Simulation summary

Compound  Symmetry  System  Functional  Remark  Result  experiment
GST-124  R3m, #160  -  LDA  without LO-TO splitting  highest Γ-point phonon frequency 184 cm-1  GeSb2Te4 (alloy, R-3m): highest zone-centre phonon 172.5 cm⁻¹ (film, Raman scattering at 633 nm)
Zn4As2IBr  I-4, #82  +1.6% (100) biaxial strain, out-of-plane dimension fixed  GW (G0W0@HSE06)  -  theoretical lowest direct bandgap 2.534 eV  -
NbCo2Cu  Fm-3m, #225  (001) in-plane biaxial strain of +1.5%  HSE06  -  V/N 12 A^3/atom  -
K2CuIrH6  P-3m1, #164  -  PBEsol  -  stiffness matrix element C33 167.5 GPa; stiffness matrix element C44 2.98 GPa; polycrystalline Poisson's ratio ν (Hill average) 0.296  -